[HSE12] SnSiGe2(010) (#44), 13.6 Å slab, dangling bonds saturated with H: theoretical lowest direct band-gap energy E_dir = 0.746 eV
[rVV10] NbOBr2 (#5), nanosheet, layer count 2: theoretical lowest direct band-gap energy E_dir = 0.962 eV
[HISS] YHOSe(100) (#11), 15.4-Å-thick slab: theoretical lowest direct band-gap energy E_dir = 4.029 eV
[r2SCAN+D3(BJ)] WMo2S5Te (Cm): theoretical lowest direct band-gap energy E_dir = 1.599 eV
[HSE12] AlB2P2As(100) (#119), 8.6-Å-thick slab: theoretical lowest direct band-gap energy E_dir = 1.234 eV
[GW (G₀W₀@r2SCAN)] tetragonal BiOBr: theoretical lowest direct band-gap energy E_dir = 3.888 eV [measured: smallest direct gap = 3.0 eV (293 K, optical absorption)]
[DFT (LDA)] NiK2F6 (#225): theoretical lowest direct band-gap energy E_dir = 1.444 eV
[DFT-r2SCAN] MgLiCl2Br(010) (#11), 5.6-Å-thick slab: theoretical lowest direct band-gap energy E_dir = 5.306 eV
[HISS] K3VO4 (I-42m): theoretical lowest direct band-gap energy E_dir = 5.995 eV
[HSE06+D3] AlCl3 (#148): theoretical lowest direct band-gap energy E_dir = 7.036 eV
[DFT-HSE06] CaYCuTe3 (P21/m), (010) surface, 4.2 Å film: theoretical lowest direct band-gap energy E_dir = 2.325 eV
[DFT-HSE06] GaAl4P2Sb3 (Cm), (010) surface, 6.2 Å film: theoretical lowest direct band-gap energy E_dir = 0.988 eV
[HISS] MgO(11-20) (#186), 4.9-Å-thick slab: theoretical lowest direct band-gap energy E_dir = 4.965 eV [measured: bulk MgO (Fm-3m): band gap = 7.8 eV]
[DFT-HSE06] Ag2SiSe3(010) (#14), 3.4-Å-thick slab: theoretical lowest direct band-gap energy E_dir = 2.776 eV
[DFT-HSE06] ZnCu2I4(101) (#121), 15.9-Å-thick slab: theoretical lowest direct band-gap energy E_dir = 3.292 eV [measured: ZnCu2I4 (I-42m): band gap = 3.1 eV (film, optical absorption)]
[DFT-HSE06] Al2Ga3P2Sb3(11-20) (#160), 8.3-Å-thick slab: theoretical lowest direct band-gap energy E_dir = 1.789 eV